First-principles data

According to DFT (r2SCAN), monoclinic silver carbonate (uniaxially strained by +1.5% along [100]) has a cell volume per atom of 13 Å³/atom. Experiment gives unstrained Ag2CO3 (P21/m) a volume of 12.57 Å³/atom (diffraction).

At the rev-vdW-DF2 level, NbSnS2Se2 (P-3m1) shows a cell volume per atom of 22 Å³/atom.